* InN (space group P-6m2): DFT (PBEsol) V/N 13.0 Å³/atom [expt.: InN (P63mc): volume = 15.39 Å³/atom (diffraction)]
* Hf2VPtSi4 (space group Pm), -1% uniaxial strain along [100]: r2SCAN meta-GGA maximum first-shell V–neighbour separation r_max 3.136 Å, strain averaged over the two transverse directions 0.481 %
* Cu7AgO4 (space group R-3m): DFT (PBEsol) (remark: doubtful) formation energy per atom -0.37 eV per atom
* NbMoN2 (space group P63/mmc): DFT (PBE) density ρ 8.650 g/cc, mean nearest-neighbour distance 2.179 Å, lattice parameter along the a axis 2.884 Å, cell parameter along the c axis 11.56 Å, average distance from the Nb site to its 6 nearest neighbors 2.259 Å